First-principles data

Al2Ge2O7 [P21/c] | PBEsol (remark: doubtful) | hole effective mass (harmonic mean over directions): 1.801 m_e
BeAg2SnS4 [I-4] | PBEsol | hole effective mass (harmonic mean over directions): 0.466 m_e | shear modulus (VRH average): 21.53 GPa | E_VRH: 58.64 GPa | C11: 92.48 GPa | C12: 63.75 GPa
Mg2TaN3 [C2/c] | HLE17 | hole effective mass (harmonic mean over directions): 0.677 m_e
CsSnBiI6 [P-31c] | r2SCAN | hole effective mass (harmonic mean over directions): 5.797 m_e
Na3Ba2SrAsSb2 [Amm2] | PBEsol | hole effective mass (harmonic mean over directions): 0.235 m_e | ΔE_mix vs. P-62m Na3Ba3AsSb2 and P-62m Na3Sr3AsSb2: 1.089 meV per atom
As2OS2 [P1], atomically thin sheet, 1 layer | LDA (remark: doubtful) | hole effective mass (harmonic mean over directions): 1.608 m_e
Mo3Se3STe2 [Cm] | r2SCAN+rVV10 | hole effective mass (harmonic mean over directions): 1.036 m_e | shear modulus (VRH average): 31.81 GPa | E_VRH: 77.58 GPa | ΔE_mix vs. Cm Mo3S4Te2 and Cm Mo3Se4Te2: 4.283 meV per atom | νH: 0.219
MgPbBr4 [P2/m], atomically thin sheet, 2 layers | LDA | hole effective mass (harmonic mean over directions): 0.879 m_e
ordered ZnSe0.5Te0.5 [Cm] | LDA | hole effective mass (harmonic mean over directions): 0.168 m_e
BeCd3HgS5 [P1] | r2SCAN | hole effective mass (harmonic mean over directions): 0.444 m_e | ΔE_mix vs. I-4 BeCd4S5 and I-4 BeHg4S5: 0.104 meV per atom
Cd3Zn3S4Se2 [Cm] | r2SCAN | hole effective mass (harmonic mean over directions): 0.381 m_e
GaS2 [P-1], atomically thin sheet, 1 layer | rVV10 | hole effective mass (harmonic mean over directions): 2.833 m_e
Pb3CdS4 [Imm2] | PBEsol | hole effective mass (harmonic mean over directions): 0.213 m_e
Ca6SnSiNF [F-43m] | r2SCAN+SOC | hole effective mass (harmonic mean over directions): 0.090 m_e
Rb2ZrBrCl5 [I4mm] | MS1 (remark: doubtful) | hole effective mass (harmonic mean over directions): 1.535 m_e
CsPSSe2 [Immm] | PBEsol (remark: doubtful) | hole effective mass (harmonic mean over directions): 0.775 m_e
InBiS [C2/m], atomically thin sheet, 1 layer | r2SCAN+D3(BJ) | hole effective mass (harmonic mean over directions): 0.168 m_e
CoSb2O3Br2 [P-1], sheet, 2 layers | r2SCAN (remark: not the ground state) | hole effective mass (harmonic mean over directions): 1.448 m_e | largest atomic spin magnetic moment: 2.546 Bohr magnetons
InGa2AlSe6 [C2/c] | r2SCAN | hole effective mass (harmonic mean over directions): 0.286 m_e
Cs2O8IBr [I-4m2] | HSE06 (remark: doubtful: two programs disagree under PBEsol) | hole effective mass (harmonic mean over directions): 5.928 m_e
Li4ZnN2 [R-3m] | rSCAN | hole effective mass (harmonic mean over directions): 1.226 m_e
CsRb2I3Br6 [C2/m] | PBEsol (remark: doubtful) | hole effective mass (harmonic mean over directions): 1.233 m_e
ordered WS1.5Te0.5 [C2/m], atomically thin sheet, 2 layers | r2SCAN+SOC | hole effective mass (harmonic mean over directions): 0.735 m_e
InAl4As4Sb [Imm2] | PBEsol | hole effective mass (harmonic mean over directions): 0.344 m_e
ScBi2SbSe6 [Cm] | LDA | hole effective mass (harmonic mean over directions): 0.612 m_e
orthorhombic copper germanate, atomically thin sheet, 1 layer | rVV10 (remark: not the ground state; doubtful: the gap is so narrow that the bands may be inverted) | hole effective mass (harmonic mean over directions): 1.437 m_e
CaPbSn2S4 [Imma] | r2SCAN (remark: doubtful: the gap is so narrow that the bands may be inverted) | hole effective mass (harmonic mean over directions): 0.077 m_e
Ba2AsH [P4/nmm] | HSE06 | hole effective mass (harmonic mean over directions): 0.438 m_e
strontium yttrium oxide [Fd-3m] | PBEsol | hole effective mass (harmonic mean over directions): 1.489 m_e | shear modulus (VRH average): 41.00 GPa | E_VRH: 110.2 GPa | C11: 150.8 GPa | C12: 100.6 GPa | C44: 56.95 GPa [expt.: SrY2O4 (Pnma): shear modulus 64 GPa (polycrystal, 99% dense, ultrasonic pulse-echo); SrY2O4 (orthorhombic, Pnma): Young's modulus 162 GPa]
La4Hf2TiO12 [R-3] | PBEsol | hole effective mass (harmonic mean over directions): 1.092 m_e | ΔE_mix vs. R-3 La4Ti3O12 and R-3 La4Hf3O12: 11.49 meV per atom
YLuCl2Br4 [C2] | r2SCAN+D3(BJ) | hole effective mass (harmonic mean over directions): 1.391 m_e | shear modulus (VRH average): 6.44 GPa | E_VRH: 16.32 GPa | ΔE_mix vs. C2/m YClBr2 and C2/m LuClBr2: 0.148 meV per atom | νH: 0.268
RbNaTlBi [R3m] | r2SCAN | hole effective mass (harmonic mean over directions): 0.433 m_e